DFT-PBE predicts that Mg2Cd2TeSe3 in R3m has a calculated band gap of 0.90 eV. DFT-PBE predicts that Mg<sub>2</sub>CdCu<sub>3</sub>O<sub>6</sub> (magnesium cadmium copper oxide) in R32, rhombohedral has a calculated band gap of 0.00 eV. revPBE predicts that intermetallic NbCo<sub>2</sub> in Fd-3m, cubic (-0.5% isotropic strain within the (111) plane) has a calculated band gap of 0.00 eV. Measurements on unstrained NbCo2 (MgCu2 type, Fd-3m) find a band gap of 0 eV (a metal, no gap). DFT (LDA) gives MgAlB2C2 in Pmm2 a calculated band gap of 0.00 eV. PBE0@PBE predicts that AlGaN<sub>2</sub> (aluminum gallium nitride) in P3m1, trigonal (ε = -1.5% along [1-100], all other strain components zero) has a calculated band gap of 4.69 eV. DFT-PBEsol predicts that MgZn<sub>5</sub>O<sub>6</sub> (magnesium zinc oxide) in P3m1, trigonal ((0001) plane strained biaxially by +2%, remaining dimensions unchanged) has a calculated band gap of 0.74 eV. WC predicts that paraelectric SnPS<sub>3</sub> ((001) plane strained biaxially by +1.5%, remaining dimensions unchanged) has a calculated band gap of 1.78 eV. HSE03 predicts that ScBi2AlO6 in R3 has a calculated band gap of 2.52 eV. WC predicts that double perovskite OsCdBa<sub>2</sub>O<sub>6</sub> has a calculated band gap of 0.00 eV. PBE0 gives MoWS<sub>2</sub>Se<sub>2</sub> in P-6m2, hexagonal (ε = +1.5% along [1-100], all other strain components zero) a calculated band gap of 1.93 eV. When MoWS2Se2 (alloy, P63/mmc) is measured, the optical gap is 1.74 eV (nanostructure, UV-Vis absorbance). PW91 predicts that La<sub>3</sub>AlGe (lanthanum aluminum germanide) in Pm-3m, cubic has a calculated band gap of 0.00 eV. DFT-PBE predicts that In<sub>4</sub>PAs<sub>3</sub> in Cmmm, orthorhombic has a calculated band gap of 0.00 eV.